DFT results

At the PBEsol level, yttrium orthoniobate (space group #13) shows a mean atomic volume of 12.0 Å3/atom. Experimentally, YNbO4 (C2/c) has a volume of 12.22 Å³/atom (diffraction). According to HSE06@PBE, the hafnium(IV) silicate (1 0 0) surface (space group #31) (slab thickness = 4.5 Å) has a calculated band gap E$_{g}$ of 4.68 eV. Measurements on bulk HfSiO4 (amorphous) find a band gap of 6.0 eV. At the EAM (force field) level, Fe7Co5NiPt (space group Amm2) (remark: doubtful: the cell and its end members may not have kept one structure) shows a mixing energy relative to Fe$_{7}$Co$_{5}$Ni$_{2}$ and Fe$_{7}$Co$_{5}$Pt$_{2}$ in the Cmmm structure of -2.678 meV per atom. According to PBEsol, the YInN$_{2}$ (1 0 0) surface (space group #129) (slab thickness = 6.9 Å) has an IP of 3.76 eV. According to r2SCAN, the (0 1 0) surface of lautite (CuAsS) (slab thickness = 7.5 Å) has a specific surface energy of 0.48 J m⁻². According to PET-MAD-S 1.6 (machine-learned potential), the (110) surface of zinc-blende GaBi (space group F-43m) (11.2 Å film) has a specific surface energy of 0.42 J m⁻². At the r2SCAN level, a neutral selenium vacancy (VSe) in ordered Zn$_{0.25}$Cd$_{0.75}$Se (space group #215) (relative to the pure elements, supercell of 32 atoms) shows an energy of formation of 2.88 eV. At the PBE+D3(BJ) level, the ordered Cd$_{0.5}$Zn$_{0.5}$S (11$\bar{2}$0) surface (space group #160) (slab thickness = 8.0 Å) shows an IP of 6.05 eV. According to r2SCAN, LuScSi2O7 (space group C2) has an a of 6.642 Å, a b of 8.640 Å and a c of 4.694 Å. According to PET-MAD-S 1.6 (machine-learned potential), ordered Ta$_{0.5}$Nb$_{0.5}$P (space group #44) (remark: without LO-TO splitting) has a highest optical phonon frequency at Γ of 368 cm-1. At the r2SCAN level, the B2 LuAu (1 1 0) surface (space group #221) (slab thickness = 20.0 Å) shows an average DOS within approximately ±0.2 eV of the Fermi level of 0.544 states/eV per atom. According to r2SCAN, the Cd$_{3}$SeTe$_{2}$ (0 1 0) surface (space group #44) (slab thickness = 6.7 Å) has an IP of 5.66 eV. At the WC level, the Si$_{5}$C (1 0 0) surface (space group #44) (slab thickness = 3.5 Å) (remark: doubtful: it includes the strain energy of another functional's geometry) shows a specific surface energy of 1.17 J m⁻². At the PBEsol level, the (110) surface of rock-salt NbC (space group Fm-3m) (11.0 Å film) shows an average nearest-neighbor distance of 2.170 Å, a slab thickness between the outermost nuclei of 9.438 Å and a smallest interatomic separation of 2.080 Å. At the PBEsol level, a (10-10) film of SnCu (about 11 Å thick) shows a workfunction of 4.39 eV. At the PBE level, B20 nickel monosilicide (space group #198) shows a mean atomic volume of 11.5 Å3/atom. When NiSi (Pnma) is measured, the volume is 12.09 Å³/atom (diffraction). According to r²SCAN+D3(BJ), Sb substituting for Mo in MoRe3S4Te4 (space group R3m) (1 in 4) (remark: doubtful: it includes the strain energy of another functional's geometry) has an energy of substitution of 3.03 eV. According to PBEsol, Al2TaNbO8 (space group P2) (remark: doubtful: it includes the strain energy of another functional's geometry) has a ΔE$_{f}$ of -2.98 eV/atom. According to RPBE, the ordered Sn$_{0.25}$Si$_{0.75}$ (11$\bar{2}$0) surface (space group #160) (slab thickness 6.1 Å, H-passivated) has a CBM depth below vacuum of 3.17 eV. According to LDA, a phosphorus atom occupying a selenium lattice site (PSe) (site 7 of 7) in ordered TiS$_{0.25}$Se$_{1.75}$ (space group #6) (1 of 28 replaced) has an average DOS within approximately ±0.4 eV of the Fermi level of 0.447 states/eV per atom. At the SevenNet-l3i5+D3(BJ) (machine-learned potential) level, a sheet of SnPtS2Se2 (space group Pm) (1 layer) shows a cleavage energy of 0.48 J m⁻². At the r2SCAN level, a copper atom occupying a platinum lattice site (CuPt) in RuPtAl$_{2}$ (space group #225) (1 of 8 replaced) shows an average DOS within approximately ±0.4 eV of the Fermi level of 0.293 states/eV per atom. According to optB88-vdW, a (001) thin film of cobalt monophosphide (ca. 11 Å thick, outermost phosphorus exchanged for boron) has a workfunction of 5.10 eV. According to rev-vdW-DF2, an atomically thin sheet of CuFeCl$_{4}$ (space group #12) (1-layer slab) has a cleavage energy of 0.22 J m⁻².